Simulation summary

Crystal & Symmetry & Case & Theory & Remark & Result & observed \\
\hline
Ru3Co3Al2 & P-6m2 & - & DFT-LDA & - & mean density of states in a window of roughly ±0.2 eV centred on E_F 1.474 states/eV per atom; spin polarisation of the electronic states near the Fermi level -5.12 %; maximum local spin moment 0.594 μ_B & - \\
Li2AgVO4 & P-6m2 & on the lattice of Li2AgNbO4 & DFT (PBEsol) & - & mean density of states in a window of roughly ±0.2 eV centred on E_F 0.223 states/eV per atom & - \\
V3BiSb & R-3m & - & MS2 & - & mean density of states in a window of roughly ±0.2 eV centred on E_F 0.955 states/eV per atom & - \\
WTiO4 & Cmmm & +2% uniaxial strain along [001] & DFT (PBE) & - & mean density of states in a window of roughly ±0.2 eV centred on E_F 0.666 states/eV per atom; uniaxial tensile stress (negative in compression) 4.791 GPa & - \\
AgNiSn2 & P-3m1 & - & r2SCAN+rVV10 & - & mean density of states in a window of roughly ±0.2 eV centred on E_F 0.413 states/eV per atom; average electron speed at the Fermi level 7.993 10⁵ m/s & - \\
CrTaTe4 & P2/m & -2% uniaxial strain along [010] & rev-vdW-DF2 & - & mean density of states in a window of roughly ±0.2 eV centred on E_F 0.383 states/eV per atom; spin polarisation of the electronic states near the Fermi level -10.25 %; maximum local spin moment 2.644 μ_B; E(ε) − E(0) 2.046 meV per atom; uniaxial tensile stress (negative in compression) -1.376 GPa & - \\
Ni2Cu3 & C2/m & +2.4% biaxial strain in the (001) plane & DFT-LDA & doubtful & mean density of states in a window of roughly ±0.2 eV centred on E_F 0.801 states/eV per atom & - \\
alpha-gallium & - & +1.6% uniaxial strain along [010] & DFT (PBE) & - & mean density of states in a window of roughly ±0.2 eV centred on E_F 0.199 states/eV per atom & - \\
PtAl3 & R-3m & on the lattice of NiAl3 & DFT (PBEsol) & - & mean density of states in a window of roughly ±0.2 eV centred on E_F 0.315 states/eV per atom; average electron speed at the Fermi level 7.557 10⁵ m/s & - \\
LaSi2 (lanthanum disilicide) & P6/mmm & - & PW91 & - & mean density of states in a window of roughly ±0.2 eV centred on E_F 0.707 states/eV per atom; average electron speed at the Fermi level 5.795 10⁵ m/s & - \\
GeSiC & Imm2 & -1% biaxial strain in the (001) plane & RPBE & - & mean density of states in a window of roughly ±0.2 eV centred on E_F 0.119 states/eV per atom & - \\
WGeSi & Cm & +3% uniaxial strain along [010] & AM05 & - & mean density of states in a window of roughly ±0.2 eV centred on E_F 0.147 states/eV per atom & - \\
Fe2SSe & P-6m2 & - & r2SCAN+rVV10 & - & mean density of states in a window of roughly ±0.2 eV centred on E_F 0.864 states/eV per atom & - \\
CaCd2AsBi & P3m1 & - & PW91 & - & mean density of states in a window of roughly ±0.2 eV centred on E_F 0.049 states/eV per atom & - \\
Pt5PdGe2Si & Amm2 & +0.8% biaxial strain in the (001) plane & DFT (PBEsol) & - & mean density of states in a window of roughly ±0.2 eV centred on E_F 0.213 states/eV per atom; E(ε) − E(0) 1.054 meV per atom; mean in-plane stress σ_∥ (positive = tensile) 1.371 GPa & - \\
CoPt & Pm-3m & - & DFT (PBE) & - & mean density of states in a window of roughly ±0.2 eV centred on E_F 1.626 states/eV per atom; average electron speed at the Fermi level 2.424 10⁵ m/s; spin polarisation of the electronic states near the Fermi level -82.56 %; maximum local spin moment 1.926 μ_B & CoPt (P4/mmm): ordered moment = 1.7 μB (powder, for Co, neutron diffraction) \\